Simulation summary

RuCu$_9$Al$_2$ [No. 164] by DFT (LDA) → average DOS within approximately ±0.4 eV of the Fermi level 0.478 states/eV per atom
HfCd$_2$ [No. 194] by DFT-PBEsol → average DOS within approximately ±0.4 eV of the Fermi level 0.948 states/eV per atom
Mo₃ReS₈ [Imm2], (010)-plane biaxial strain: -1.5% by r²SCAN+rVV10 → average DOS within approximately ±0.4 eV of the Fermi level 0.220 states/eV per atom
Nb2WMoS8 [Pmm2], +1% biaxial strain in the (010) plane by r²SCAN+D3(BJ) → average DOS within approximately ±0.4 eV of the Fermi level 0.392 states/eV per atom, strain energy 3.277 meV atom⁻¹, direction-averaged in-plane stress σ$_{ip}$ (positive for tension) 2.675 GPa
W₃ReS₂Se₆ [Pm, No. 6] by DFT (LDA) → average DOS within approximately ±0.4 eV of the Fermi level 0.207 states/eV per atom
WMo3Te8 [Pm], +2% biaxial strain in the (001) plane by r²SCAN+rVV10 → average DOS within approximately ±0.4 eV of the Fermi level 0.324 states/eV per atom
VMo$_3$Te$_2$S$_6$ [No. 6] by DFT (LDA) → average DOS within approximately ±0.4 eV of the Fermi level 0.379 states/eV per atom
Ta$_5$Ge$_3$ [No. 140], +1.5% biaxial strain in the (001) plane by DFT-PBEsol → average DOS within approximately ±0.4 eV of the Fermi level 0.402 states/eV per atom, strain energy 8.497 meV atom⁻¹, direction-averaged in-plane stress σ$_{ip}$ (positive for tension) 5.452 GPa
TaReSi [No. 46], +1.5% biaxial strain in the (100) plane by vdW-DF-cx → average DOS within approximately ±0.4 eV of the Fermi level 0.491 states/eV per atom
Ti2W2AlC3 [P3m1] by DFT-r2SCAN → average DOS within approximately ±0.4 eV of the Fermi level 0.279 states/eV per atom
RuCo$_2$NiSi$_8$ [No. 47] by DFT-PBEsol → average DOS within approximately ±0.4 eV of the Fermi level 0.338 states/eV per atom
TiTaAl$_4$ [No. 74] by DFT-PBEsol → average DOS within approximately ±0.4 eV of the Fermi level 0.467 states/eV per atom
YFe$_3$ [No. 166], -2.4% biaxial strain in the (0001) plane by DFT-r2SCAN → average DOS within approximately ±0.4 eV of the Fermi level 0.772 states/eV per atom, spin polarization near the Fermi level -58.48 %, largest on-site spin moment 2.605 μB, strain energy 13.28 meV atom⁻¹, direction-averaged in-plane stress σ$_{ip}$ (positive for tension) -5.032 GPa [measured: unstrained YFe3 (R-3m): ordered moment = 1.77 μB (polycrystal, for Fe, 2 K, mean over Fe sites)]
TiMoS$_2$Se$_2$ [No. 156], +1.5% uniaxial strain along [11-20] by SCAN (remark: doubtful: the average over energy may be far from the value at the Fermi level itself, and can even change the other way) → average DOS within approximately ±0.4 eV of the Fermi level 0.221 states/eV per atom
fct PtFe by PW91 → average DOS within approximately ±0.4 eV of the Fermi level 1.044 states/eV per atom, largest on-site spin moment 2.955 μB [measured: ordered moment = 2.8 μB (for Fe, by neutron diffraction, on a bulk sample)]
V$_2$WTiO$_8$ [No. 6], on the lattice of Hf2WTiO8 by DFT (LDA) → average DOS within approximately ±0.4 eV of the Fermi level 0.464 states/eV per atom, spin polarization near the Fermi level 64.93 %, largest on-site spin moment 1.595 μB